Calculated properties

formula & space group & case & functional & theoretical band gap [eV] & lab value \\
\hline
HgCs2Se2 & Pbam & - & LAK & 2.24 & optical gap = 2.9 eV (powder, diffuse reflectance onset) \\
ZrO2 & P42/nmc & - & revPBE & 4.05 & band gap = 5.8 eV (tetragonal) \\
PbCsI2Br & Pnma & after r2SCAN+rVV10 structural relaxation & G0W0@r²SCAN & 3.22 & - \\
tetragonal strontium molybdate & - & - & revTPSS & 3.82 & - \\
Hg3Bi2S2Cl8 & C2/m & after r2SCAN+rVV10 structural relaxation & QSGW with the vertex & 4.98 & optical gap = 3.26 eV (at an unstated temperature, by optical measurement) \\
cubic spinel cadmium indate & - & at the r2SCAN geometry & QSGW with the vertex & 3.75 & - \\
SnTl2S3 & C2/m & - & HSE06, corrected for spin-orbit coupling & 1.54 & band gap = 1.44 eV (monoclinic) \\
Ga5Ba4LiSe12 & P-421c & - & r²SCAN+rVV10 & 2.43 & - \\